When Fe3 Ge5 Hf1 Mn3 Si1 (P2) (+1.6% biaxial (100) strain at constant perpendicular cell length) is calculated with DFT (r2SCAN), the net magnetic moment μ is 1.0 Bohr magnetons per atom.
When F5 O1 Pb2 (C2/m) is calculated with DFT (PBE), the mean atomic volume is 17 Å³ per atom.
We ran LAK on Pt2Ni2GeSi3 (Pm) (remark: doubtful: it includes the strain energy of another functional's geometry) and found that its formation energy from the elements is -0.4 eV per atom.
We ran DFT (PBEsol) on Br2 Ca1 (Pnnm) (fixed CaCl2 cell) and found that its θD^el is 163.2 K.
When delafossite CuTaN2 (R-3m) (-2.4% biaxial strain in the (0001) plane) is calculated with DFT (PBE), the calculated band gap is 0.5 eV. In the lab, unstrained CuTaN2 (delafossite, R-3m) shows a band gap of 1.5 eV (powder, diffuse reflectance).
We ran DFT (LDA) on CaB6 (Pm-3m) (-0.75% uniaxial strain along [001]) and found that its E(ε) − E(0) is 0.790 meV/atom and its uniaxial stress (+ tensile, − compressive) is -3.498 GPa.
When Cu1 Gd1 Sn1 (P63mc) (+2% uniaxial strain parallel to [1-100]) is calculated with MACE-MPA-0 (machine-learned potential), the E(ε) − E(0) is 3.102 meV/atom and the uniaxial stress (+ tensile, − compressive) is 2.209 GPa.
When Mg7 O8 Zn1 (Cmmm) (-2.25% [100] uniaxial strain, lateral dimensions fixed) is calculated with DFT (PBE), the effective mass of electrons is 0.35 m0.